With r²SCAN, we obtain for Cl2 Cs1 Hf1 I4 Rb1 (No. 8) a formation enthalpy of -1.8 eV/atom.
With HSE06, we obtain for K2CaMgAs2 (P-4m2) a formation enthalpy of -0.9 eV/atom.
Calculations on RaSrPd2O6 (P3m1) with MS1 yield a formation enthalpy of -1.6 eV/atom.
With PET-OMat-S (machine-learned potential), we obtain for Hf2AuAg3 (P4mm) a formation enthalpy of -0.2 eV/atom.
With HSE06, we obtain for Mg1 Pb2 S5 Sn2 (No. 166) a formation enthalpy of -0.6 eV/atom.
Calculations on Ba2LaTaO6 (Fm-3m) with HSE06 yield a formation enthalpy of -3.2 eV/atom.
With rMS-RPBEl, we obtain for Pt3 Rh1 (No. 47) (remark: doubtful: it includes the strain energy of another functional's geometry) a formation enthalpy of 0.0 eV/atom.
With OFR2, we obtain for Au1 Sr2 Zn1 (No. 160) a formation enthalpy of -0.5 eV/atom.
Calculations on Ag1 Au2 Cs1 Se2 (No. 12) with r²SCAN yield a formation enthalpy of -0.6 eV/atom.
Calculations on Sb1 Sr1 Ti1 (No. 139) with HSE06 (remark: doubtful: a missing or small moment may come from starting with too little spin, or none) yield a formation enthalpy of -0.6 eV/atom.
With TM, we obtain for C1 F2 In2 (No. 164) a formation enthalpy of -0.9 eV/atom.
With r²SCAN, we obtain for Sc2Rh4CuPtB2 (I4/mmm) a formation enthalpy of -0.7 eV/atom.
With r²SCAN+SOC, we obtain for P2 Sc1 Ti1 (No. 166) a formation enthalpy of -1.5 eV/atom.
With PET-OMat-S (machine-learned potential), we obtain for Ba3 Cl3 P1 (No. 221) a formation enthalpy of -2.1 eV/atom.
With PET-MAD-S 1.6 (machine-learned potential), we obtain for Fr3 Se1 Te1 (No. 174) (remark: doubtful) a formation enthalpy of -1.1 eV/atom.
Calculations on Au4 Eu2 Ga1 In2 Zn1 (No. 21) with HSE06 yield a formation enthalpy of -0.5 eV/atom.
Calculations on Mo1 Si4 Ti1 (No. 123) with r²SCAN+SOC yield a formation enthalpy of -0.4 eV/atom.
With r²SCAN, we obtain for Cd2MnI6 (P-31m) (remark: doubtful: it includes the strain energy of another functional's geometry) a formation enthalpy of -0.9 eV/atom.
As measured, Li2 O1 (Fm-3m) has a formation enthalpy of -598 kJ/mol (298 K, Kubaschewski thermochemical tables). Calculations on Li2 O1 (No. 62) with r²SCAN yield a formation enthalpy of -1.9 eV/atom.
With r²SCAN, we obtain for Rh2 Ta1 W3 (No. 42) a formation enthalpy of 0.1 eV/atom.
With SevenNet-l3i5 (machine-learned potential), we obtain for Al3 P1 Sb2 (No. 156) a formation enthalpy of -0.3 eV/atom.
With rSCAN, we obtain for MoAl (Cmmm) (remark: doubtful: it includes the strain energy of another functional's geometry) a formation enthalpy of -0.2 eV/atom.
With HSE06, we obtain for Al1 Ba1 Pd1 Sr1 (No. 160) a formation enthalpy of -0.5 eV/atom.
Calculations on Ga2 Na2 Se3 Te1 (No. 5) with optB88-vdW (remark: doubtful: it includes the strain energy of another functional's geometry) yield a formation enthalpy of -0.8 eV/atom.